Computed values

PBEsol run on monoclinic Ti2LaO5F (No. 8), window: 120 400 finished: dominant Raman peak position (120–400 cm⁻¹ window) = 124 cm-1, Raman efficiency of the most intense line between 120 and 400 cm⁻¹ = 2791.4 10⁻⁹ per cm and steradian, total Raman scattering efficiency in the 120–400 cm⁻¹ range (excluding LO modes) = 3763.5 10⁻⁹ per cm and steradian, fraction of the full spectrum's integrated Raman intensity due to the strongest line from 120 to 400 cm⁻¹ = 57 %, maximum zone-center phonon frequency without the nonanalytic correction = 737 cm-1
r2SCAN with independent particles and r2SCAN's gap, where absorption reaches 1 per μm run on cubic perovskite caesium cadmium fluoride (No. 221), gap: own, wavelength: 589, thickness: 500 (remark: by direct transitions alone, 1.23 eV above the indirect gap) finished: absorption onset (α = 1 μm⁻¹) = 5.37 eV
r2SCAN run on Ni3GaAl4Si (P3m1) finished: magnetic moment = 0.00 μ_B/atom
optB86b-vdW run on orthorhombic BiSCl (bismuth sulfide chloride) (No. 62) finished: ΔH_f = -0.77 eV atom⁻¹; vs expt.: formation enthalpy -208 kJ/mol (give or take 0.023, at 298 K, from decomposition pressures)
r2SCAN+rVV10 run on tetragonal Hg3Se2Br2 (No. 115) finished: cell volume per atom = 30.7 A^3/atom; vs expt.: Hg3Se2Br2 (C2/m): volume 28.79 Å³/atom (diffraction)
r2SCAN run on cubic NiBe (nickel beryllide) (No. 221) finished: calculated density = 6.48 g/cm³, cohesive energy of the solid = 4.69 eV atom⁻¹, DOS at E_F = 0.535 per eV per atom; vs expt.: density 6.25 g/cm³ (B2)
r2SCAN+D3 run on rhombohedral SbI3 (R-3) finished: ΔH_f = -0.37 eV atom⁻¹; vs expt.: formation enthalpy -100.4 kJ/mol (298 K)
r2SCAN run on rhombohedral ordered LiCd0.5Zn0.5F3 (No. 148) finished: cell volume per atom = 11.6 A^3/atom
r2SCAN+rVV10 run on LiCuO2 (P21/c) finished: cell volume per atom = 8.7 A^3/atom
r2SCAN run on Ba5Zn2Al3Pb (P-6m2) finished: calculated density = 5.14 g/cm³, energy above the convex hull of competing phases = -11 meV/atom, cohesive energy of the solid = 2.85 eV atom⁻¹, DOS at E_F = 0.20 per eV per atom
HSE06 run on Zn4Sb2S7 (Cm) finished: calculated minimum direct band gap = 2.33 eV, calculated E_g^SOC = 2.19 eV
r2SCAN+rVV10 run on alpha-mercury(I) molybdate finished: magnetic moment = 0.00 μ_B/atom
r2SCAN run on rhombohedral indium niobium sulfide (In2NbS2) (No. 160), wavelength: 633, thickness: 10 finished: minimum plasma energy over polarizations = 1.70 eV, ratio of the second-largest to the largest principal plasma energy = 1, energy width ΔE of the transparent range above the lowest plasmon resonance = 0.00 eV, reflectance R at λ = 633 nm = 63 %, localized surface plasmon resonance quality factor −ε_1/ε_2 at 633 nm = 0.71, L* = 74
HSE06 run on PbCl2-type barium bromochloride (No. 62) finished: calculated minimum direct band gap = 5.64 eV
HSE06 run on cuprous bromide-IV (No. 129) finished: calculated minimum direct band gap = 2.54 eV; vs expt.: CuBr (zinc blende, F-43m): band gap 2.91 eV (300 K)
r2SCAN+rVV10 run on trigonal TaO4Cl (No. 150) finished: lowest optic-mode frequency ω_opt,min = -31 cm-1, highest Γ-point phonon frequency including LO–TO splitting = 947 cm-1
r2SCAN, of the electrons alone, at long wavelengths run on orthorhombic AlHF4 (No. 66) finished: RI = 1.368, optical birefringence = 0.029
r2SCAN run on NaVO3 (P21/m) finished: ΔH_f = -2.48 eV atom⁻¹; vs expt.: NaVO3 (C2/c): formation enthalpy -1145.8 kJ/mol (298 K)
a switching path run on CsGeI3 (R3m) finished: theoretical polarization switching field = 1.4 MV/cm
r2SCAN run on monoclinic Zn5N2Te2 (No. 5) finished: ΔH_f = -0.20 eV atom⁻¹
PBEsol run on rhombohedral ordered K0.5Na0.5BO2 (No. 146) finished: ε(0) = 8.8
r2SCAN run on normal spinel magnesium thioindate finished: calculated density = 4.03 g/cm³, energy above the convex hull of competing phases = -19 meV/atom, cohesive energy of the solid = 3.66 eV atom⁻¹; vs expt.: density 4.132 g/cm³ (spinel, X-ray density)
HSE06 run on tetragonal lithium mercury sulfide (Li2Hg2S3) (No. 119) finished: calculated band gap = 1.52 eV
r2SCAN run on orthorhombic KVO3 (potassium vanadium trioxide) (No. 57) finished: cell volume per atom = 15.7 A^3/atom; vs expt.: volume 15.87 Å³/atom (diffraction)